First-principles data

* CsCl-type CuGd (110) surface, 9.7 Å slab: PBEsol magnetic moment 3.61 μB/atom
* As4Hf4Ir3Rh in P-43m: r2SCAN volume 18.7 A^3/atom
* GeNiV (110) surface in Pnma, 9.3 Å slab: GAM WF 4.12 eV
* AlB6Hf2, (10-10)-cut slab, thickness ≈ 9 Å, indexed as {11-20} in the underlying hexagonal cell, Zr substituted for the outermost Hf: PBEsol WF 4.03 eV
* CsI3Pb in Cmcm: PBEsol volume 44.3 A^3/atom; vs expt.: CsI3Pb (Pnma): volume 44.39 Å³/atom (293 K, diffraction)
* Nb2PdS2Se4 in C2/m, neutral missing Se atom (next to 2 Nb and 1 Pd), supercell size: 27 atoms: PBEsol average DOS within approximately ±0.4 eV of the Fermi level 0.354 states/eV per atom
* NbBSe in R-3m: rev-vdW-DF2 average DOS within approximately ±0.2 eV of the Fermi level 0.251 states/eV per atom
* As3B5Sb2 in C2, Te dopant on a Sb site, 1 out of 6: LDA computed largest energy gap near the Fermi level 0.951 eV, computed E_LUMO − E_HOMO 0.000 eV